Crystal, Space group, System, measured, Method, Bulk modulus [GPa]
SnSSe, P3m1, on the lattice of GeSSe, -, LDA, 80
rocksalt GaAs, "Fm3̄m, cubic", -, "GaAs (F-43m): bulk modulus 75.4 GPa (298 K, adiabatic)", PBE, 71
As, Pm-3m, -, As (R-3m): bulk modulus 63.1 GPa (298 K), LDA, 95
InAlO₃, "Pm3̄m, cubic", -, -, r2SCAN, 206
SnSrHf₂O₆, "P4/mmm, tetragonal", -, -, MACE-MPA-0 (machine-learned potential), 167
In2TeSe, P4/mmm, -, -, LDA, 51
W, -, -, bulk modulus 311 GPa (bcc), CHGNet 0.3.0 (machine-learned potential), 264
KLaTi₂O₆, "Pmm2, orthorhombic", -, -, SevenNet-0 (machine-learned potential), 112
NaYBi₆, "P4/mmm, tetragonal", -, -, PET-OMAD-S (machine-learned potential), 51
TiAuLi₂, "P4/mmm, tetragonal", -, -, PET-OMat-S (machine-learned potential), 53
AlGaN2, P4/mmm, -, -, PBEsol, 249
Al₄P₃As, "Amm2, orthorhombic", -, -, PBE, 79
Ga₃P₂As, "P3m1, trigonal", same cell size and shape as In₃P₂As, -, PET-OMAD-S (machine-learned potential), 23
GeSe, "Fm3̄m, cubic", same cell size and shape as SnSe, unstrained GeSe (Pnma): bulk modulus 37.9 GPa, PBEsol, 26
NaLaSn₂O₆, "P4/mmm, tetragonal", -, -, PBE, 145
AgNO3, R-3c, on the lattice of NaNO3, unstrained AgNO3 (Pbca): bulk modulus 28.8 GPa, LDA, 76
CoGe₃Ni₂Si₃, "I4̄m2, tetragonal", -, -, PET-OMat-S (machine-learned potential), 135
HfSSe, "P3m1, trigonal", -, -, PBE+D3(BJ), 38
Pt₃NiSi₄, "Cmc2₁, orthorhombic", -, -, SevenNet-0 (machine-learned potential), 166
Zn₃S₂Te, "P3m1, trigonal", -, -, Stillinger-Weber (force field), 106
Pb₂SnSeTe₂, "P3̄m1, trigonal", -, -, PET-OMat-S (machine-learned potential), 41
BePbS2, P4/mmm, -, -, PET-OMat-S (machine-learned potential), 62
SiGe, "R3̄m, rhombohedral", -, -, PET-MAD-S 1.6 (machine-learned potential), 78
PbNbO₃, "Pm3̄m, cubic", same cell size and shape as BaNbO₃, -, PBE, 158
Ba₂NaRuO₆, "Fm3̄m, cubic", -, -, PBE, 82
PdCo5GeSi5, Pmm2, -, -, MACE-MPA-0 (machine-learned potential), 153
Sn₂Te₃S, "R3̄m, rhombohedral", -, -, MACE-MPA-0 (machine-learned potential), 24
Pt7Li, Fm-3m, on the lattice of Pt7Cu, -, PBEsol, 248
dhcp Al, "P6₃/mmc, hexagonal", -, "Al (Fm-3m): bulk modulus 76 GPa (polycrystal, average value)", EAM (force field), 72
W5S6Se4, Cm, -, -, GFN1-xTB (tight binding), 60
ZrSe2, P-3m1, -, -, PBE+D3(BJ), 36
Mn₃Co₂PtGe₆, "Cmmm, orthorhombic", -, -, PET-OMat-S (machine-learned potential), 146